Computed values

Tl$_2$O (R-3m, rhombohedral) (-0.75% [11-20] uniaxial strain) was studied in LDA (VWN), where its calculated energy band gap equals 0.48 eV. A two-dimensional (2D) nanosheet of BiOI (biaxial strain ε$_∥$ = +0.75%) was studied in GGA-PBEsol, where its electron band mass equals 0.18 m_e. CrO (P4$_2$/mmc, tetragonal) (-2.4% (001) biaxial strain) was studied in TASK, where its electron band mass equals 0.91 m_e. Within SevenNet-0 (machine-learned potential), Pd$_2$PtSc (P4/mmm, tetragonal) is found to have a bulk modulus B of 147 GPa. Within GGA-PBEsol, CdMoN2 (P63mc) is found to have an average DOS within approximately ±0.2 eV of the Fermi level of 0.152 states/eV per atom. Within TM, CrCuO$_2$ (P6$_3$/mmc, hexagonal) (-0.75% (0001) biaxial strain) is found to have a largest single-site spin moment (m$_{max}$) of 2.809 μ_B. When unstrained CrCuO2 (R-3m) is measured, the ordered moment is 2.8 μB (single crystal, for Cr, 5 K, neutron diffraction). ZrHfPb$_2$O$_6$ (P4/mmm, tetragonal) was studied in rSCAN, where its calculated lowest direct bandgap equals 2.856 eV. MnPt3 (P63/mmc) was studied in GGA-PBEsol, where its mass density equals 18.22 g/cm^3, its ⟨d$_{NN}$⟩ equals 2.731 Å, its lattice parameter a equals 5.465 Å, its c lattice constant equals 4.511 Å and its ⟨d⟩ from the Pt site to its 12 NNs equals 2.743 Å. Within GGA-PBEsol, SnSrSb$_2$O$_8$ (C2/m, monoclinic) is found to have a mean atomic volume of 14.9 Å³ per atom. C4O6 (P21/c) was studied in DFT-LDA (remark: doubtful), where its m$_h$* (harmonic average over directions) equals 5.589 m_e. Within WC, CuSc$_2$C$_2$ (C2/m, monoclinic) is found to have an average DOS within approximately ±0.2 eV of the Fermi level of 0.459 states/eV per atom. RTP (TiRbPO$_5$) was studied in GGA-PBEsol, where its lowest Γ-point phonon frequency excluding acoustic modes (imaginary reported as negative) equals 50.20 cm^-1, its one-third of the trace of the high-frequency dielectric tensor equals 3.765 and its direction-averaged n(0) equals 1.940. In experiments on TiRbPO5 (Pna21), the refractive index is 1.811 (single crystal, at 577 nm, middle principal value, 298 K). Within vdW-DF, Ru$_3$CoW (Cm, monoclinic) (+0.5% [001] uniaxial strain) is found to have an average DOS within approximately ±0.2 eV of the Fermi level of 1.011 states/eV per atom. Within GGA-PBEsol, CuFeTi$_3$ (Fmmm, orthorhombic) is found to have an average DOS within approximately ±0.2 eV of the Fermi level of 1.094 states/eV per atom. γ-Ta$_2$Ba$_4$O$_9$ (P6$_3$/m, hexagonal) was studied in GLLB-SC, where its calculated energy band gap equals 7.09 eV. C$_{10}$H$_5$ClO$_3$ (P-1, triclinic) (at 2 GPa) was studied in r2SCAN+D3(BJ)-ATM, where its electron band mass equals 3.85 m_e. BiSnAg$_2$Te$_4$ (Cmmm, orthorhombic) was studied in PET-MAD-S 1.6 (machine-learned potential), where its mean atomic volume equals 29.3 Å³ per atom. LaCoZn3 (Pm-3m) was studied in r2SCAN meta-GGA, where its average DOS within approximately ±0.2 eV of the Fermi level equals 0.636 states/eV per atom, its spin polarisation near the Fermi level equals -2.74 % and its largest single-site spin moment (m$_{max}$) equals 1.086 μ_B. Within r2SCAN+D3(BJ), C$_{22}$H$_{18}$Cl$_2$N$_2$Pd (P-1, triclinic) (at 6 GPa) is found to have a lowest Γ-point phonon frequency excluding acoustic modes (imaginary reported as negative) of 73.66 cm^-1. Within r2SCAN+rVV10, Zn$_4$Pt$_5$Co (P4/mmm, tetragonal) (+0.5% (001) biaxial strain) is found to have an average DOS within approximately ±0.2 eV of the Fermi level of 0.322 states/eV per atom, a spin polarisation near the Fermi level of -30.67 % and a largest single-site spin moment (m$_{max}$) of 2.248 μ_B. Ba3Bi2O7 (I4/mmm) was studied in HSE06 hybrid DFT (remark: doubtful: it includes the strain energy of another functional's geometry), where its formation energy per atom equals -1.95 eV/atom. Within r2SCAN+rVV10, In$_6$AgNiPd$_4$ (I4/mmm, tetragonal) is found to have an average DOS within approximately ±0.4 eV of the Fermi level of 0.285 states/eV per atom. Sc2Al3BN6 (R3) (+1% biaxial strain in the (0001) plane) was studied in HSE06 hybrid DFT, where its calculated energy band gap equals 4.45 eV. Within GGA-PBEsol, ZnPt$_6$Fe (P4/mmm, tetragonal) is found to have a mean atomic volume of 14.4 Å³ per atom.